DFT results

compound; symmetry; system; functional; remark; result; expt.
TaMoAsP; Imm2; -; r2SCAN meta-GGA; -; "unit-cell parameter a 3.310 Å; lattice parameter b 3.374 Å; c 11.40 Å; crystal density 9.987 g/cm3; mean nearest-neighbor separation 2.506 Å"; -
Mn3AlTe6; #6; external pressure of 4.5 GPa; SevenNet-0 (machine-learned potential); -; mean atomic volume 22.5 Å3/atom; -
Mn4Co8Sn3Si; #166; -; DFT (PBEsol); -; "near-Fermi-level density of states (DOS, window half-width ≈ 0.4 eV) 0.426 states/eV per atom; highest spin moment of any atom 3.160 μ_B"; -
PbMg2Cl6; #162; +1.12% shear deformation between [1-100] and [11-20]; HSE12s; -; calculated band gap Eg 5.25 eV; -
Ir3Co; I4/mmm; -1% uniaxial strain along [001]; MACE-MPA-0 (machine-learned potential); -; mean atomic volume 13.6 Å3/atom; -
Te2SbAsCl2; Cm; -; DFT-LDA; -; directionally averaged hole effective mass (harmonic mean) 0.601 m0; -
Cs2NaZnF6; #225; +0.5% (111) biaxial strain; HSE06 hybrid DFT; -; calculated band gap Eg 0.00 eV; -
ScCrO4; #63; -; DFT (PBEsol); -; formation energy per atom -2.54 eV/atom; -
C8H10N2; P21/c; at 4 GPa; rVV10; -; mean atomic volume 7.3 Å3/atom; C8H10N2 (P21/c) at ambient pressure: volume = 9.35 Å³/atom (295 K, diffraction)
HgCoC4N4Se4; I-4; -; r2SCAN meta-GGA; doubtful; directionally averaged hole effective mass (harmonic mean) 1.812 m0; -
K2LiAgBr2Cl2; #25; -; PET-OMat-S (machine-learned potential); -; lowest zone-centre optic mode frequency (negative when imaginary) 28.71 cm⁻¹; -
Sc2AlN3; #36; -; PET-OMAD-S (machine-learned potential); -; lowest zone-centre optic mode frequency (negative when imaginary) 216.0 cm⁻¹; -